PBE run on CuAuSn, (001) film, about 13 Å thick finished: electron work function = 4.57 eV
PBE run on Si2CGe in Pmn21, (100) surface, 5.2 Å film finished: electron work function = 4.78 eV
LDA run on HfMoCN(11-20) in P3m1, No. 156, 4.5-Å-thick slab finished: electron work function = 3.70 eV
PBE run on ordered MoSi0.5Ge0.5(100) in P21, No. 4, 4.9-Å-thick slab finished: electron work function = 4.19 eV
PBEsol run on Bi4Sb2Te9, Pb substituting for Sb in a sheet, site fraction 1/4 finished: electron work function = 5.20 eV
PBEsol run on VWMoSi6(100) in Fmm2, No. 42, 9.0-Å-thick slab finished: electron work function = 4.31 eV
PBEsol run on rock-salt hafnium nitride(001) in Fm-3m, No. 225, 6.8-Å-thick slab finished: electron work function = 2.04 eV [expt.: HfN (Fm-3m): work function 3.7 eV]
PBEsol run on fluorite-type Al2Cu(111) in Fm-3m, No. 225, 6.6-Å-thick slab finished: electron work function = 4.34 eV
PBE run on HfTiC2 in P4/mmm, (110) surface, 8.9 Å film finished: electron work function = 4.10 eV
PBE run on Mg2ZnO3, (001)-oriented film, approximately 9 Å thick, {110} in cubic notation, with copper replacing the outermost magnesium finished: electron work function = 5.69 eV
PBE run on Nb, (110) film, about 9 Å thick, with Ti for the outermost Nb finished: electron work function = 3.95 eV
LDA+SOC run on bcc indium(001), 5.6-Å-thick slab (remark: doubtful) finished: electron work function = 4.35 eV [expt.: In (I4/mmm): work function 4.12 eV]
LDA run on FePdNi(010) in Imm2, No. 44, 3.5-Å-thick slab finished: electron work function = 4.97 eV
optB88-vdW run on LiIr3(100) in Imm2, No. 44, 4.0-Å-thick slab finished: electron work function = 4.16 eV
r2SCAN run on HfVN2(11-20) in P-6m2, No. 187, 8.9-Å-thick slab finished: electron work function = 3.93 eV
PBE run on Zr3RuW2Si3(010) in Amm2, No. 38, 18.3-Å-thick slab finished: electron work function = 3.86 eV
PBEsol run on ordered W0.5Mo0.5N(100) in Imm2, No. 44, 7.2-Å-thick slab finished: electron work function = 4.28 eV
PBE run on GeBiSbTe4, As substituting for Te (next to 3 Bi and 3 Sb) in a sheet, As doping level: 6.25% (remark: doubtful) finished: electron work function = 5.12 eV
PBE run on LaY(10-10) in P63/mmc, No. 194, 12.7-Å-thick slab finished: electron work function = 3.16 eV
PBE run on MnFe2 in P-3m1, (0001) surface, 7.1 Å film (remark: doubtful) finished: electron work function = 3.76 eV
PW91 run on PdSe (palladium(II) selenide) in P63/mmc, No. 194, (10-10) face, 9.9-Å-thick slab finished: electron work function = 5.19 eV
rev-vdW-DF2 run on 1T-palladium ditelluride(10-10), 7.1-Å-thick slab finished: electron work function = 5.00 eV
PBE+D4 run on Sb2Te3, Br substituting for Te (3-fold site) in a sheet, 1 in 21 (remark: doubtful) finished: electron work function = 4.12 eV
PBEsol run on CoCuSi4(11-20) in R-3m, No. 166, 7.7-Å-thick slab finished: electron work function = 4.64 eV
LDA run on CoFe, (110)-oriented film, slab thickness of about 12 Å finished: electron work function = 5.23 eV
LDA run on Sc5N4P(001) in I4/m, No. 87, 9.5-Å-thick slab finished: electron work function = 4.42 eV
PBEsol run on ordered ZrSi0.5Ge0.5(100) in Pmn21, No. 31, 5.7-Å-thick slab finished: electron work function = 3.79 eV
PBEsol run on GaPb2Sn2(100) in P2/c, No. 13, 12.2-Å-thick slab finished: electron work function = 3.85 eV
PBEsol run on Al2Ti(111) in Fm-3m, No. 225, 17.8-Å-thick slab finished: electron work function = 4.52 eV
r2SCAN run on ZrNbC2(11-20) in R-3m, No. 166, 6.4-Å-thick slab finished: electron work function = 3.43 eV
PBE run on YScIn2N4(010) in C2/m, No. 12, 5.0-Å-thick slab finished: electron work function = 3.80 eV
PBEsol run on CoPd in P-6m2, (11-20) surface, 6.6 Å film finished: electron work function = 4.66 eV